First-principles data

Cu4MnS7Si2 (P1), neutral V_S (site 4 of 4), 28-atom supercell
functional: r2SCAN
calculated largest Eg near the Fermi energy: 1.165 eV
calculated HOMO-LUMO energy gap ΔEHL: 1.165 eV

AlGeO5Y (Pbam), In_Al, 1 out of 4
functional: PBEsol
calculated largest Eg near the Fermi energy: 3.385 eV
calculated HOMO-LUMO energy gap ΔEHL: 3.385 eV

As4Ga2Sr3 (C2/c), Y_Sr (6-fold site), 1 out of 12
functional: r2SCAN
calculated largest Eg near the Fermi energy: 0.959 eV
calculated HOMO-LUMO energy gap ΔEHL: 0.000 eV

AgC4N3 (Ima2), Br substituting for Ag, 1 in 4
functional: HISS
calculated largest Eg near the Fermi energy: 3.643 eV
calculated HOMO-LUMO energy gap ΔEHL: 3.643 eV

matlockite-type CaClH, neutral V_Cl, 48-atom supercell
functional: HSE06
calculated largest Eg near the Fermi energy: 3.260 eV
calculated HOMO-LUMO energy gap ΔEHL: 1.339 eV
total magnetic moment per cell: 1 Bohr magnetons
largest local magnetic moment (spin contribution): 0.026 Bohr magnetons

S5SeZn6 (C222), neutral Zn_i, 24-atom supercell
functional: r2SCAN
calculated largest Eg near the Fermi energy: 1.506 eV
calculated HOMO-LUMO energy gap ΔEHL: 1.506 eV

Ga7N2P3As2 (P1), neutral N interstitial, 28-atom cell
functional: HSE06
calculated largest Eg near the Fermi energy: 0.585 eV
calculated HOMO-LUMO energy gap ΔEHL: 0.585 eV
total magnetic moment per cell: 1 Bohr magnetons
largest local magnetic moment (spin contribution): 0.306 Bohr magnetons

A-type La2O3, Ge_O (6-fold site), 1 out of 18
functional: DD-RSH-CAM
remark: doubtful: the run may have ended in a false, metastable or unconverged electronic or spin state
calculated largest Eg near the Fermi energy: 1.417 eV
calculated HOMO-LUMO energy gap ΔEHL: 0.000 eV
largest local magnetic moment (spin contribution): 0.714 Bohr magnetons
lab value: undoped La2O3 (P-3m1): band gap = 6.0 eV (approximate)

CdPbSe2 (R3m)
functional: HSE06
calculated largest Eg near the Fermi energy: 1.696 eV
calculated HOMO-LUMO energy gap ΔEHL: 1.696 eV

GeO8TiZr2 (C2/m), neutral V_O (next to 1 Ge and 2 Zr), 36-atom supercell
functional: HSE06
calculated largest Eg near the Fermi energy: 3.310 eV
calculated HOMO-LUMO energy gap ΔEHL: 3.310 eV

Al2MgSe4 (P-42m), P_Se, 1 out of 16
functional: HSE06
calculated largest Eg near the Fermi energy: 1.750 eV
calculated HOMO-LUMO energy gap ΔEHL: 1.750 eV
total magnetic moment per cell: 1 Bohr magnetons
largest local magnetic moment (spin contribution): 0.466 Bohr magnetons

ordered GaP0.5As0.5 (Pmc21), Al_Ga (site 4 of 4), 12.5% Al substitution
functional: GW (G0W0@HSE06)
calculated largest Eg near the Fermi energy: 1.863 eV
calculated HOMO-LUMO energy gap ΔEHL: 1.863 eV
lab value: undoped GaP0.5As0.5 (alloy, F-43m): band gap = 2.0 eV (300 K)

BBr2O3RbZn2 (R32)
functional: r2SCAN0
calculated largest Eg near the Fermi energy: 6.341 eV
calculated HOMO-LUMO energy gap ΔEHL: 6.341 eV
lab value: optical gap = 5.79 eV (UV absorption edge)

stannite-type Cu2HgSiTe4
functional: HSE06
calculated largest Eg near the Fermi energy: 0.867 eV
calculated HOMO-LUMO energy gap ΔEHL: 0.867 eV

Ag3PO4 (R3c), As substituting for P, 1 in 8
functional: r2SCAN+rVV10
calculated largest Eg near the Fermi energy: 0.798 eV
calculated HOMO-LUMO energy gap ΔEHL: 0.798 eV

dreyerite (BiO4V), As_Bi, 1 out of 6
functional: HSE06
calculated largest Eg near the Fermi energy: 3.659 eV
calculated HOMO-LUMO energy gap ΔEHL: 3.659 eV

Mg6CdZnS8 (P4/mmm)
functional: GW (G0W0@HSE06)
calculated largest Eg near the Fermi energy: 1.558 eV
calculated HOMO-LUMO energy gap ΔEHL: 1.558 eV

F4Pd (I41md), Ag_Pd, 1 out of 8
functional: r2SCAN+D3(BJ)-ATM
calculated largest Eg near the Fermi energy: 0.371 eV
calculated HOMO-LUMO energy gap ΔEHL: 0.371 eV

GaLiO2 (I-42d), neutral V_Li, 32-atom supercell
functional: HSE06
calculated largest Eg near the Fermi energy: 3.825 eV
calculated HOMO-LUMO energy gap ΔEHL: 0.000 eV
total magnetic moment per cell: 1 Bohr magnetons
largest local magnetic moment (spin contribution): 0.243 Bohr magnetons
lab value: undoped GaLiO2 (Pna21): band gap = 5.2 eV

Cd2HgZnTe4 (P-42m)
functional: HSE06
calculated largest Eg near the Fermi energy: 1.207 eV
calculated HOMO-LUMO energy gap ΔEHL: 1.207 eV

AlBa2O6Ta (R-3m), Cd_Al (site 1 of 2), 1 out of 4
functional: HSE06
calculated largest Eg near the Fermi energy: 4.273 eV
calculated HOMO-LUMO energy gap ΔEHL: 0.000 eV
total magnetic moment per cell: 1 Bohr magnetons
largest local magnetic moment (spin contribution): 0.283 Bohr magnetons

O4WZn (P2/c), Sc_Zn, 12.5% Sc substitution
functional: HSE06
remark: doubtful: a missing or small moment may come from starting with too little spin, or none
calculated largest Eg near the Fermi energy: 4.328 eV
calculated HOMO-LUMO energy gap ΔEHL: 0.000 eV

S2TeZn3 (Imm2), neutral Te_S, 30-atom supercell
functional: vdW-DF2
calculated largest Eg near the Fermi energy: 1.375 eV
calculated HOMO-LUMO energy gap ΔEHL: 1.375 eV

Pb4S3Te (Pm), neutral Te interstitial, 32-atom cell
functional: PBE0
calculated largest Eg near the Fermi energy: 1.420 eV
calculated HOMO-LUMO energy gap ΔEHL: 1.420 eV